[DFT-r2SCAN] K2SrZn2Se3S [P1], P1 order with 44% unlike pairs: V/N = 27.8 Å³ per atom
[DFT-PBEsol] rhombohedral Lu6UO12: V/N = 13.2 Å³ per atom
[optB88-vdW] chalcopyrite CdGeP2 [No. 122]: V/N = 23.6 Å³ per atom; vs measured: volume 22.15 Å³/atom (diffraction)
[DFT-PBEsol] magnesium mercury zinc telluride (Mg3HgZnTe5) [No. 160]: V/N = 32.5 Å³ per atom
[DFT-PBEsol] Nb-Cu-Al compound Nb2Cu5Al [No. 47]: V/N = 13.7 Å³ per atom
[DFT-HSE06] tantalum oxide (Ta2O5) [No. 12], (010)-plane biaxial strain: -0.75%: V/N = 17.9 Å³ per atom; vs measured: unstrained Ta2O5 (Pmmm): volume 12.73 Å³/atom (diffraction)
[SCAN+rVV10] La2BiAs [P4/mmm]: V/N = 32.7 Å³ per atom
[r²SCAN+rVV10+SOC] ZrHfSe2Te2 [No. 10], uniaxial strain ε = -1.5% along [100]: V/N = 28.0 Å³ per atom